Simulation summary

When Hf2MoCN2 (P3m1) is calculated with DFT-PBEsol, the mass per unit volume is 12.30 g/cm³, the average distance from each atom to its closest neighbor is 2.182 angstrom, the a is 3.168 angstrom, the cell length c is 7.655 angstrom and the ⟨dNN⟩ (Hf site, 6-fold coordination) is 2.234 angstrom.
We ran DFT-PBEsol on LaYAl2O6 (R32) and found that its theoretical min. direct gap is 4.569 eV.
When MgGeSb2 (No. 33) is calculated with HSE06@PBE, the theoretical min. direct gap is 0.937 eV.
When LiSbS2 (No. 15) is calculated with DFT-PBEsol, the volume is 19.7 Å3/atom.
We ran PBEsol+U on WHfO4 (No. 65) (under 8 GPa pressure) and found that its electronic density of states near the Fermi level (within about 0.2 eV) is 0.431 states/eV per atom.
When KRbAu2O4 (Amm2) (-2% biaxial strain in the (001) plane) is calculated with DFT-PBEsol, the volume is 20.1 Å3/atom.
We ran DFT-r2SCAN on selenium (No. 12) (under 1.5 GPa pressure) (remark: doubtful: the k-mesh, or the interpolation on it, may be too coarse) and found that its electronic density of states near the Fermi level (within about 0.2 eV) is 0.099 states/eV per atom.
We ran TPSS on AlBN2 (No. 160) (biaxially strained by +2% in the (0001) plane) and found that its volume is 8.6 Å3/atom.
We ran DFT-PBEsol on Cs2PtC2 (No. 164) (uniaxial strain ε = +1.5% along [0001]) (remark: doubtful) and found that its hole effective mass mh* harmonically averaged over directions is 0.407 m₀.
When a sheet of TaWTe4 (-2% biaxial strain in its plane) is calculated with DFT-PBEsol, the average distance from each atom to its closest neighbor is 2.729 angstrom, the height difference Δz between the highest and lowest atoms is 3.891 angstrom, the shortest W nearest-neighbour distance is 2.717 angstrom and the longest W–neighbour distance in the first coordination sphere is 2.728 angstrom.
When ZrHfO4 (I41/a) is calculated with HSE06@PBE, the theoretical min. direct gap is 6.279 eV.
We ran MS2 on an isolated sheet of tin monoxide (+3% uniaxial strain along the shortest lattice vector) and found that its electron affinity χ is 2.58 eV.
When NaAu2Ag2P4 (No. 164) is calculated with DFT (LDA), the mass per unit volume is 7.014 g/cm³, the average distance from each atom to its closest neighbor is 2.382 angstrom, the a is 4.064 angstrom, the cell length c is 12.52 angstrom and the ⟨dNN⟩ (Ag site, 4-fold coordination) is 2.462 angstrom.
When FeNi7 (No. 65) (+2.4% [001] uniaxial strain, lateral dimensions fixed) is calculated with DFT-PBEsol, the magnetic moment is 0.87 Bohr magnetons per atom.
We ran DFT-PBE on MgZn3O4 (No. 8) (uniaxial strain ε = +1% along [001]) and found that its E_strain is 0.427 meV atom⁻¹ and its uniaxial normal stress (compression negative) is 1.192 GPa.
We ran MACE-MPA-0 (machine-learned potential) on sodium peroxide (No. 131) and found that its volume is 17.2 Å3/atom. In experiments on NaO (P-62m), the volume is 12.48 Å³/atom (diffraction).
When silica (No. 56) is calculated with non-SCC DFTB (tight binding), the volume is 13.1 Å3/atom. In the lab, SiO2 (P3221) shows a volume of 12.55 Å³/atom (diffraction).
When an isolated sheet of WMoTe4 (in-plane εxx = εyy = -0.8%) is calculated with PW91, the electron affinity χ is 3.70 eV.
When Cd2SSe (No. 8) (+1% biaxial strain parallel to (100), zero out-of-plane strain) is calculated with DFT-PBE, the theoretical min. direct gap is 0.696 eV.
We ran optB88-vdW on an isolated sheet of GeSSe (remark: doubtful) and found that its electron affinity χ is 6.18 eV.
When HfTiW2Si4 (No. 6) is calculated with DFT (LDA), the electronic density of states near the Fermi level (within about 0.2 eV) is 0.634 states/eV per atom.
When NaLiNb2O6 (No. 146) (+1.6% biaxial strain parallel to (11-20), zero out-of-plane strain) is calculated with revPBE, the theoretical min. direct gap is 3.138 eV.
When Fe7Pd (No. 65) (+2% [100] uniaxial strain, lateral dimensions fixed) is calculated with DFT-PBE, the electronic density of states near the Fermi level (within about 0.2 eV) is 0.933 states/eV per atom, the spin polarization ratio near the Fermi energy is -6.76 %, the largest single-site spin moment (m_max) is 2.719 μB, the E_strain is 2.390 meV atom⁻¹ and the uniaxial normal stress (compression negative) is 3.148 GPa.
When TaNbN2 (No. 187) (biaxially strained by +3.6% in the (10-10) plane) is calculated with DFT-PBEsol, the volume is 10.9 Å3/atom.
When titanium dioxide-II (No. 60) (biaxially strained by -1% in the (100) plane) is calculated with PET-MAD-S 1.6 (machine-learned potential), the volume is 10.1 Å3/atom. Experimentally, unstrained TiO2 (P42/mnm) has a volume of 10.39 Å³/atom (diffraction).
We ran PET-OMAD-S (machine-learned potential) on LaPb3 (Pm-3m) (on the lattice of LaSn3) and found that its longitudinal sound velocity vl (polycrystalline) is 2.774 km/s, its speed of sound (shear waves, polycrystal) is 0.962 km/s and its ΘD (elastic) is 109.1 K.
When CdHgZn2S4 (P3m1) (+1.2% biaxial strain in the (0001) plane) is calculated with Stillinger-Weber (force field) (remark: without LO-TO splitting), the highest optical phonon frequency at Γ is 445 1/cm.
We ran DFT-PBEsol on Sc2LuAlO6 (No. 187) and found that its conduction-band effective mass is 0.59 m₀.
We ran DFT-PBEsol on ThCr2Si2-type BaPd2As2 (biaxially strained by +3.6% in the (001) plane) (remark: doubtful) and found that its longest As–neighbour distance in the first coordination sphere is 2.662 angstrom.
When GaB2N2P (No. 156) (under 15 GPa pressure) is calculated with DFT (LDA) (remark: without LO-TO splitting), the highest optical phonon frequency at Γ is 1164 1/cm.
We ran PBE+D3(BJ) on tungsten disulfide (No. 194) (uniaxial strain ε = +3% along [11-20]) and found that its lowest zone-centre optic mode frequency (negative when imaginary) is 27.35 1/cm, its ε∞ (isotropic average) is 11.81 and its directionally averaged long-wavelength refractive index is 3.437. As measured, unstrained WS2 (3R, R3m) has an electronic permittivity of 19 (in the basal plane, 298 K, derived from reflectance at 0.83 um). As measured, unstrained WS2 (P63/mmc) has a refractive index of 3.75 (at 1550 nm, in the basal plane, spectroscopic ellipsometry).
We ran DFT-PBE on NbZrO4 (P-4m2) and found that its electronic density of states near the Fermi level (within about 0.2 eV) is 0.646 states/eV per atom.